{"formula": "LiSi₂N₃", "sg": "Cmc2₁, no. 36", "xc": "r²SCAN", "volume [Å3/atom]": 9.7}
{"formula": "LaCuOSe", "sg": "P4/nmm, no. 129", "xc": "MACE-MPA-0 (machine-learned potential)", "volume [Å3/atom]": 18.4, "measured": "volume 18.19 Å³/atom (diffraction)"}
{"formula": "rock-salt YSe", "sg": "Fm-3m", "xc": "PBEsol", "volume [Å3/atom]": 22.9, "measured": "volume 23.19 Å³/atom (diffraction)"}
{"formula": "RuNiGeSi", "sg": "P2₁, no. 4", "xc": "PBE", "volume [Å3/atom]": 13.1}
{"formula": "GaTe", "sg": "R3m, no. 160", "xc": "PET-OMat-S+D3(BJ) (machine-learned potential)", "volume [Å3/atom]": 29.8, "measured": "GaTe (C2/m): volume 29.94 Å³/atom (diffraction)"}
{"formula": "AlCu", "sg": "C2/m", "xc": "PET-OMat-S (machine-learned potential)", "remark": "doubtful: it relaxed to a cell whose proportions differ from the given one's by over 8%", "volume [Å3/atom]": 13.5}
{"formula": "ZrSnH₃", "sg": "Cmcm, no. 63", "xc": "PBE", "volume [Å3/atom]": 12.0}
{"formula": "half-Heusler LiCdP", "sg": "F-43m", "xc": "LDA", "volume [Å3/atom]": 17.7}
{"formula": "chalcopyrite ZnGeAs₂", "sg": "I4̄2d, no. 122", "xc": "MACE-MPA-0 (machine-learned potential)", "volume [Å3/atom]": 23.5, "measured": "volume 22.40 Å³/atom (diffraction)"}
{"formula": "CaCoNiP₂", "sg": "I4̄m2, no. 119", "xc": "PET-OMat-S (machine-learned potential)", "volume [Å3/atom]": 14.2}
{"formula": "B₄Sb₃As", "sg": "P4̄3m, no. 215", "xc": "AM05", "volume [Å3/atom]": 16.8}
{"formula": "NiAl₂", "sg": "P2₁/m, no. 11", "xc": "PET-OMat-S (machine-learned potential)", "volume [Å3/atom]": 13.6}